DFT results

We ran DFT (LDA) on Au_Sb (5-fold site) in stibnite diantimony trisulfide (No. 62) (substitution level 1/16) and found that its calculated maximum gap around the Fermi energy is 0.496 eV and its calculated highest occupied to lowest unoccupied eigenvalue gap is 0.496 eV. Experimentally, undoped Sb2S3 (Pnma) has a band gap of 1.78 eV (298 K, direct). We ran DFT-r2SCAN on Ga_Pt (next to 4 Mo and 8 W) in tetragonal ordered W₁.₅Mo₁.₅Pt (No. 99) (substitution level 1/8) and found that its ΔE_sub is 0.38 eV. When monoclinic Sb₂Se₂Te (No. 8) is calculated with HSE06+D3, the cell volume per atom is 28.6 Å3/atom. As measured, Sb2Se2Te (R3m) has a volume of 28.79 Å³/atom (diffraction). When a monoclinic Ga₂Al₃O₈(100) slab (No. 12) (film 13.5 angstroms in thickness) is calculated with r2SCAN+D3(BJ), the work function φ is 7.07 eV. We ran WC on tetragonal Ag₃CuAl₃ (No. 107) and found that its density of states within about 0.4 eV of the Fermi energy is 0.288 states/eV per atom. We ran MACE-MPA-0 (machine-learned potential) on CuAu3In5Sn3 (Cm) and found that its bulk modulus is 59 GPa. We ran SOGGA on a substitutional vanadium impurity at the Co site in β-cobalt monoaluminide (substitution level 1/16) (remark: doubtful: it includes the strain energy of another functional's geometry) and found that its ΔE_sub is 1.76 eV. When Bi_Ge in thortveitite-type indium digermanate (No. 12) (substitution level 1/6) is calculated with DFT-r2SCAN, the net magnetic moment of the simulation cell (spin only) is 1 μB and the highest spin moment of any atom is 0.255 μB. When trigonal K₂SnF₆ (dipotassium hexafluorostannate) (No. 164) is calculated with DFT-PBEsol, the heat of formation is -2.75 eV/atom. We ran DFT-r2SCAN on Zr substituting for Ta in TaB (Cmcm) (1 in 14) and found that its density of states within about 0.4 eV of the Fermi energy is 0.183 states/eV per atom. When monoclinic In₂AlGa₅Te₄S₄ (No. 8) is calculated with GW (G0W0 from r2SCAN), the calculated bandgap energy is 0.78 eV. We ran DFT-r2SCAN on a rhombohedral YGa₃(10-11) slab (No. 166) (film 10.4 angstroms in thickness) and found that its work function φ is 3.59 eV. We ran MACE-MPA-0 (machine-learned potential) on monoclinic Bi₃SbSe₆ (No. 11) (remark: without LO-TO splitting) and found that its highest optical phonon frequency at Γ is 201 cm^-1. We ran DFT (LDA) on ZrTiGeSi3 (C2) and found that its density of states within about 0.2 eV of the Fermi energy is 0.368 states/eV per atom. We ran DFT-PBEsol on tetragonal Y₂Zn₂Al (No. 127) and found that its density of states within about 0.2 eV of the Fermi energy is 0.882 states/eV per atom, its GH is 36.86 GPa, its Young's modulus (Voigt–Reuss–Hill average) is 94.37 GPa, its elastic constant C11 is 114.8 GPa, its elastic constant C12 is 31.57 GPa and its elastic constant C13 is 62.70 GPa. We ran N12 on Pd_Rh in tetragonal HfRhCoIn (No. 119) (substitution level 1/8) (remark: doubtful: it includes the strain energy of another functional's geometry) and found that its ΔE_sub is 0.38 eV. We ran OFR2 on a neutral Mg interstitial in CaMg6Y2 (P-31m) (54-atom cell, from the pure elements) (remark: doubtful: it includes the strain energy of another functional's geometry) and found that its ΔEf is 0.29 eV. We ran DFT-HSE06 on GaAlSb2 (Pmn21) and found that its average electron effective mass is 0.15 m0. We ran DFT-r2SCAN on Oᵢ[0] in tetragonal TaPO₅ (No. 129) (28-atom simulation cell) and found that its maximum atomic displacement in the host lattice is 0.702 Å. We ran DFT-PBEsol on a neutral Co-on-Mn antisite in MnCoSi2 (P4/mmm) (32-atom cell) and found that its density of states within about 0.4 eV of the Fermi energy is 0.451 states/eV per atom. We ran DFT-r2SCAN on Co substituting for B in BN (F-43m) (6.25% Co) and found that its calculated maximum gap around the Fermi energy is 2.069 eV and its calculated highest occupied to lowest unoccupied eigenvalue gap is 0.000 eV. When undoped BN (cubic, F-43m) is measured, the band gap is 6.1 eV (single crystal, indirect, absorption onset, reflectance and transmittance). We ran DFT-r2SCAN on Sc_Ga[0] in cubic Sc₂CoGa (No. 225) (32-atom simulation cell) (remark: not the ground state; doubtful: the average over energy may be far from the value at the Fermi level itself, and can even change the other way) and found that its density of states within about 0.4 eV of the Fermi energy is 0.576 states/eV per atom. We ran optPBE-vdW on trigonal YScCu₂Ga₂ (No. 164) and found that its density of states within about 0.4 eV of the Fermi energy is 0.580 states/eV per atom. We ran DFT-PBEsol on a tetragonal Y₅RuIr₄(101) slab (No. 123) (film 13.3 angstroms in thickness) and found that its γ_surf is 2.12 J/m^2. When Mg2CdZnSe4 (Cm) is calculated with DFT-r2SCAN, the heat of formation is -1.12 eV/atom. When trigonal Mg₄SnSiO₈ (No. 156) is calculated with SCAN, the calculated maximum gap around the Fermi energy is 3.660 eV and the calculated highest occupied to lowest unoccupied eigenvalue gap is 3.660 eV. When Cu_Ru[0] in tetragonal RuCu₃S₄ (No. 121) (32-atom simulation cell) is calculated with DFT-r2SCAN, the density of states within about 0.4 eV of the Fermi energy is 0.560 states/eV per atom. We ran DFT-HSE06 on Ba2S5O (C2) and found that its density is 3.280 g/cm³, its ⟨dNN⟩ is 2.202 Å, its a is 8.221 Å, its lattice parameter b is 7.294 Å, its angle β between the conventional lattice vectors a and c is 89.70 ° and its ⟨dNN⟩ for O is 1.708 Å. We ran DFT-r2SCAN on Au_Hg (next to 4 Te) in tetragonal ordered HgSe₀.₂Te₀.₈ (No. 82) (substitution level 1/15) and found that its calculated highest occupied to lowest unoccupied eigenvalue gap is 0.000 eV. When Nb_W in hexagonal WPt₃ (No. 194) (substitution level 1/6) is calculated with DFT-PBEsol, the density of states within about 0.4 eV of the Fermi energy is 0.576 states/eV per atom. We ran r2SCAN+D3(BJ)-ATM on the (010) face of orthorhombic SnO (tin(II) oxide) (No. 19) (film 13.6 angstroms in thickness) and found that its ionization energy is 5.00 eV. In the lab, SnO (P4/nmm) shows an ionisation energy of 4.65 eV (film, p-type, measured in air, photoelectron spectroscopy in air). When a 2D sheet of monoclinic CrPS₃Te (No. 12) (thickness of 2 layers) is calculated with mTASK, the electron affinity (EA) is 4.64 eV.